Computed values

CCsNS [Pnma], (001) plane strained biaxially by -1% by HSE06@PBE => calculated Eg^dir 5.399 eV
B4Co3Ni5 [Amm2], 6 GPa by DFT (PBE) => V/N 8.5 A^3/atom
S8Sn3Zr [C2/m], +1% uniaxial strain parallel to [010] by PBE+D3(BJ) => V/N 22.5 A^3/atom
cristobalite-type AsBO4, +1% uniaxial strain parallel to [110] by PET-OMAD-S+D3(BJ) (machine-learned potential) => minimum optical phonon frequency ω_min at the Γ point (imaginary modes negative) 208.6 cm^-1
Br6SnZn, isolated sheet, +2% in-plane biaxial strain by hybrid DFT (HSE06) => ionisation energy 8.05 eV
N3TiVW [Imm2] by LAK => enthalpy of formation -0.90 eV/atom
rock-salt TaC [Fm-3m], -1.6% biaxial strain in the (001) plane by DFT (PBE) (remark: without LO-TO splitting) => highest phonon wavenumber at q = 0 (without LO–TO splitting) 593 cm^-1
HfO4Ti [I-4m2] by DFT-LDA => V/N 12.3 A^3/atom
BIn4P5 [Cm] by DFT (r2SCAN) => unit cell dimension a 13.12 Å, lattice constant b 3.960 Å, lattice parameter c 9.784 Å, calculated density 4.638 g/cm³, mean nearest-neighbor separation 2.330 Å, lattice parameter β (conventional cell) 118.3 degrees
HfO8Si2Zr [I-4], -2% uniaxial strain parallel to [001] by DFT (PBE) (remark: doubtful) => hole conductivity effective mass (directional harmonic mean) 1.430 m_0
BiFe2O6Ti [R3], (0001) plane strained biaxially by -2% by DFT (PBEsol) => V/N 11.1 A^3/atom
MoSe4W [P-6m2], (0001) plane strained biaxially by +3.6% by DFT-LDA => calculated VBM–CBM gap 0.47 eV; vs measured: Mo0.5W0.5Se2 (monolayer, P63/mmc): optical gap 1.65 eV (monolayer, 12 K, photoluminescence)
Hg4Mg2S3Se3 [P3m1] by PET-MAD-S 1.6 (machine-learned potential) => V/N 26.8 A^3/atom
K4PbCTe [R3m] by WC => enthalpy of formation 0.03 eV/atom
Si3Sn [Fmm2] by PW91 (remark: doubtful: the gap is so narrow that the bands may be crossed or inverted) => calculated Eg^dir 0.310 eV
Sb2Se2SnTe2, isolated sheet by hybrid DFT (HSE06) (remark: doubtful) => ionisation energy 4.84 eV
AlGaP2 [P3m1] by PET-OMat-S+D3(BJ) (machine-learned potential) => V/N 20.2 A^3/atom
Zr3GeSn2 [Cm] by DFT-LDA => enthalpy of formation -0.52 eV/atom
GaSe, isolated sheet, in-plane uniaxial ε = -3%, ⊥ shortest lattice translation by PBE+SOC => calculated Eg^dir 2.084 eV
CoFe8Ni3 [P-3m1] by DFT (PBEsol) => calculated density 8.704 g/cm³, mean nearest-neighbor separation 2.466 Å, unit cell dimension a 2.470 Å, lattice parameter c 24.62 Å, mean bond length between the Co site and its 12 nearest neighbours 2.461 Å
K3NaCr2O8 [P-3m1], +2% uniaxial strain along [0001] by DFT (r2SCAN) => electron effective mass 5.27 m_0
pseudocubic CdIn2Se4, -1.2% uniaxial strain parallel to [100] by DFT (PBEsol) => minimum optical phonon frequency ω_min at the Γ point (imaginary modes negative) 49.04 cm^-1
IrScSi3 [I4mm] by MACE-MPA-0 (machine-learned potential) => elastic stiffness c44 45.87 GPa, ν (Hill average) 0.368, aggregate compressional wave velocity VP 5.348 km s⁻¹, polycrystalline shear wave velocity 2.443 km s⁻¹, Debye temperature ΘD from the average sound velocity 323.7 K
Au3NiSn4 [P-3m1] by MACE-MPA-0 (machine-learned potential) => minimum optical phonon frequency ω_min at the Γ point (imaginary modes negative) 40.80 cm^-1
FeGa3 [P4_2/mnm], (001) plane strained biaxially by -1% by DFT (PBE) => calculated VBM–CBM gap 0.45 eV
CaCl2-type CaBr2 [Pnnm], +2.4% biaxial strain in the (100) plane, other dimensions held by MACE-MPA-0 (machine-learned potential) => minimum optical phonon frequency ω_min at the Γ point (imaginary modes negative) 24.11 cm^-1
LiO6RbTa2 [Pmm2], +2% uniaxial strain parallel to [100] by HSE06@PBE => calculated Eg^dir 4.086 eV
Mn2MoO8V [C2/m] by PBE+U => V/N 13.7 A^3/atom
Sr2TaSnO6 [P4/mmm] by MACE-MPA-0 (machine-learned potential) => elastic stiffness c44 55.36 GPa
hexagonal Gd2O3 [P-3m1], +2.4% uniaxial strain along [0001] by PBEsol+U => largest atomic spin magnetic moment 6.996 μ_B
gamma-P3N5 [Imm2], at 4 GPa by rev-vdW-DF2 => calculated Eg^dir 3.011 eV
Cd3HgSeTe4Zn [C222] by PET-OMat-S (machine-learned potential) => enthalpy of formation -0.43 eV/atom